First-principles data

[PET-OMat-S (machine-learned potential)] NbNi2Al in Fm-3m, Zr substituting for Nb, 1 in 8: ΔE_sub = -0.82 eV
[PBE] Ba4BiSb in I4mm, (100) surface, 10.7 Å film: WF = 2.17 eV
[RPBE] gallium orthoniobate in C2/m, #12, (100)-oriented surface, film thickness 6.0 Å: theoretical Eg = 3.65 eV
[revPBE+D3(BJ)] In6Se5S in Cm, #8, nanosheet, 2-layer (remark: doubtful): electron affinity χ = 4.56 eV
[r2SCAN+D3(BJ)] CdI2-type magnesium diiodide in P-3m1, #164, nanosheet, 2-layer: theoretical Eg = 4.23 eV
[r2SCAN] Sc4In2AlGaN8 in Fmm2: E_f = -1.21 eV/atom
[PBEsol] NiMn2O3 in P-3m1, #164: E_f = -0.98 eV/atom
[PBE] rhombohedral Sb in R-3m, (11-20) surface, 8.8 Å film: surface energy σ = 0.32 J/m²
[LDA] cubic argentous oxide, (111)-oriented surface, film thickness 5.4 Å: electron affinity χ = 5.04 eV
[PBEsol] ordered Mg0.8Zn0.2O in R-3m, #166, neutral Li interstitial, supercell size: 40 atoms, reference: pure elements: formation enthalpy = 3.35 eV
[PBEsol] ordered Sn0.1Si0.4Ge0.5 in Cm, #8, neutral Ge-site vacancy (site 2 of 5), cell size N_atoms = 30: DOS near EF (about ±0.4 eV) = 0.207 states/eV per atom
[HSE06] TiBrCl in P4/nmm, #129: highest spin moment of any atom = 1.686 Bohr magnetons
[MACE-MPA-0+D3(BJ) (machine-learned potential)] gallium monosulfide in P63mc, #186, nanosheet, 3-layer: cleaving energy = 0.33 J/m²
[r2SCAN] PtSeTe in P3m1, #156, (11-20)-oriented surface, film thickness 7.8 Å (remark: doubtful: it includes the strain energy of another functional's geometry): surface energy σ = 0.90 J/m²
[PBEsol] Pb2SSe in R-3m, P substituting for S, 14.3% P: unit-cell edge length a = 4.238 Å, length of lattice vector c = 20.65 Å, mean dopant-site bond length (CN = 6) = 2.889 Å, relative change in volume per atom = -0.696 %
[PBE] TaCu in P-6m2, (11-20) surface, 8.4 Å film: DOS near EF (about ±0.2 eV) = 0.962 states/eV per atom
[HSE06@PBE] 4H-CdI2 in P63mc, sheet, 3 layers: theoretical Eg = 3.14 eV [expt.: bulk CdI2 (P63mc): band gap 3.47 eV (an indirect gap, at an unstated temperature, from the absorption edge)]
[PET-OMat-S (machine-learned potential)] HfTi2CN2 in I4/mmm, #139: average volume per atom = 10.7 A^3/atom
[PBE+D3(BJ)] Zn2PBr in P3m1, #156, nanosheet, 2-layer (remark: doubtful: the gap is so narrow that the bands may be crossed or inverted): theoretical Eg = 0.04 eV
[PBE] InGa2As2Bi in P3m1, #156, Sn-on-Bi substitution, substitution level 1/4 (remark: doubtful): ΔE_sub = -0.13 eV
[MACE-MPA-0 (machine-learned potential)] SnCuNi2 in Ama2, #40: compression modulus = 140 GPa
[PBEsol] Hf2CN in R-3m, #166: unit-cell edge length a = 3.218 Å, length of lattice vector c = 15.77 Å
[LDA] ordered AlSe0.5S0.5, nanosheet: theoretical largest gap near EF = 1.977 eV, theoretical energy of the lowest unoccupied state relative to the highest occupied state = 1.977 eV
[PBEsol] RbCsSiBrI5 in Imm2, #44, (010)-oriented surface, film thickness 11.9 Å: ionization energy = 5.53 eV